GaAu4Ca2Ge3 (space group P-4m2, no. 115) ([001] axis strained by +1%, remaining dimensions unchanged) was studied in DFT (LDA), where its density of states within about 0.2 eV of the Fermi level equals 0.415 states/eV per atom.

TaWCo3Cu (space group R3m) was studied in RPA@PBEsol (remark: doubtful: it includes the strain energy of another functional's geometry), where its formation energy equals 0.07 eV/atom.

Within DFT (r2SCAN), MoNbAs3 (space group C2/m) (-2.4% biaxial strain in the (100) plane, other dimensions held) is found to have a density of states within about 0.2 eV of the Fermi level of 0.453 states/eV per atom, an energy relative to the unstrained cell of 18.73 meV/atom and a mean in-plane stress, positive in tension of -7.168 GPa.

HfAl2F8 (space group C2/m) (on the lattice of HfGa2F8) was studied in evGW0@r²SCAN, where its calculated band gap equals 6.62 eV.

Ag2Cr3TaS8 (space group R-3m) (spins parallel) was studied in MVS, where its calculated band gap equals 0.26 eV.

Within vdW-DF2, Zn6AuCuIr4 (space group P2/m, no. 10) is found to have a density of states within about 0.4 eV of the Fermi level of 0.264 states/eV per atom.

Within r²SCAN+D3(BJ), TiPt2SSe5 (space group P3m1) (+2% biaxial strain in the (0001) plane) is found to have a strain normal to the (0001) plane of -3.027 %.

Within AM05, Au2PbBaAs2 (space group P-3m1, no. 164) is found to have a formation energy of -0.51 eV/atom.

Mg4Sc6HfZr (space group I4/mmm) (+2% biaxial strain in the (001) plane, other dimensions held) was studied in HISS, where its calculated band gap equals 0.00 eV.

Within DFT (r2SCAN), VTaGe (space group Imma, no. 74) ([100] axis strained by -2.4%, remaining dimensions unchanged) is found to have a density of states within about 0.2 eV of the Fermi level of 0.642 states/eV per atom and a uniaxial stress, positive in tension of -8.188 GPa.

Within DFT (r2SCAN), AlIr2Mn (space group P4/mmm, no. 123) is found to have a magnetic moment of 1.00 μB/atom.

In2SnSe2Te2 (space group I-4m2, no. 119) was studied in MACE-MPA-0 (machine-learned potential), where its volume equals 30.1 Å³/atom.

1T-VS2 (under biaxial strain of -0.5% in the (10-10) plane) was studied in DFT (LDA), where its density of states within about 0.2 eV of the Fermi level equals 0.723 states/eV per atom and its mean Fermi velocity equals 3.182 10⁵ m/s.

Within DFT (r2SCAN), a 2D sheet of SnZrSSe3 (in-plane uniaxial ε = +2%, ⊥ shortest lattice translation) (remark: doubtful) is found to have an ionization potential of 6.23 eV.

Sn2MoS2Se4 (space group C2/m, no. 12) was studied in DFT (LDA), where its density of states within about 0.2 eV of the Fermi level equals 0.523 states/eV per atom and its largest spin moment on one atom equals 0.620 μB.

Within DFT-PBEsol, ordered Hf0.25Zr0.75Sb0.5P0.5 (space group P3m1, no. 156) (under biaxial strain of -1.5% in the (10-10) plane) is found to have a volume of 20.1 Å³/atom.

Li2PdSe2 (space group Cmc21) was studied in hybrid DFT (HSE06), where its calculated smallest direct gap equals 2.044 eV.

Ba5Ga6 (space group P-6m2) (on the lattice of Ba5Al6) was studied in DFT (r2SCAN), where its mean distance to the nearest neighbour equals 3.156 Å and its mean distance from the Ga site to its first shell of neighbours equals 3.196 Å.

Within DFT-PBEsol, VSr2O3 (space group C2/m, no. 12) is found to have a formation energy of -2.35 eV/atom.

HgZn2Te3 (space group P1, no. 1) was studied in DFT (r2SCAN), where its formation energy equals -0.30 eV/atom.

Within rVV10, C18H12N6NiS4 (space group P-1, no. 2) is found to have a volume of 12.3 Å³/atom. In the lab, it shows a volume of 12.39 Å³/atom (15 K, diffraction).

Co8Ru (space group I4/mmm, no. 139) was studied in DFT-PBEsol, where its magnetic moment equals 1.51 μB/atom.

wurtzite BeO was studied in DFT-PBEsol, where its calculated smallest direct gap equals 7.590 eV. Experimentally, it has a band gap of 10.5 eV (wurtzite, approximate value).

AlCoRuMo (space group Pmmm, no. 47) was studied in hybrid DFT (HSE06) (remark: without LO-TO splitting), where its highest zone-center phonon equals 350 cm-1.

Sn3CoPd12 (space group P4/mmm, no. 123) was studied in DFT-PBEsol, where its magnetic moment equals 0.21 μB/atom.

Within DFT-PBEsol, MoSc6O12 (space group R-3, no. 148) is found to have a calculated smallest direct gap of 2.621 eV.

MnFe6Ge (space group P-6m2) (+1.2% uniaxial strain along [11-20]) was studied in hybrid DFT (HSE06) (remark: doubtful: the cells may differ in a second way, such as a distortion that only some of them made, so their differences needn't come from the stated change), where its density of states within about 0.2 eV of the Fermi level equals 0.309 states/eV per atom.

ZnSiPAs (space group Cc, no. 9) was studied in MACE-MPA-0 (machine-learned potential), where its lowest optical phonon at the zone centre (negative if imaginary) equals 90.04 cm⁻¹.

Within DFT-PBEsol, Ca2CdPBi (space group Cmc2_1, no. 36) is found to have a median energy of the optical transitions of 2.899 eV.

Within DFT-PBEsol, VTa3B4 (space group Pmm2) is found to have a formation energy of -0.85 eV/atom.

Al4CdSb4Se (space group R3m, no. 160) was studied in DFT (r2SCAN), where its volume equals 29.4 Å³/atom.

Within DFT (r2SCAN), Ag2Sn2SiGeSe8 (space group C2) (-2% biaxial strain in the (010) plane) is found to have a density of states within about 0.4 eV of the Fermi level of 0.363 states/eV per atom, an energy relative to the unstrained cell of 1.018 meV/atom and a mean in-plane stress, positive in tension of -0.277 GPa.